Computed values

| compound | space group | case | method | result | experiment |
|---|---|---|---|---|---|
| Ti3B8O6N8 | P-1 | neutral N vacancy | r2SCAN meta-GGA | change in net spin moment caused by a single vacancy 1 μ_B | - |
| thallium bismuth disulfide | P63/mmc, No. 194 | - | r2SCAN meta-GGA | atomic volume 27 Å³/atom | TlBiS2 (R-3m): volume 26.59 Å³/atom (295 K, diffraction) |
| CaMgCu2P2 | P-3m1 | (01-12) surface | r2SCAN+rVV10 | surface energy γ 1.2 J/m^2 | - |
| gallium monosulfide | P-62c, No. 190 | - | r2SCAN+rVV10 | atomic volume 22 Å³/atom | GaS (P63/mmc): volume 21.57 Å³/atom (diffraction) |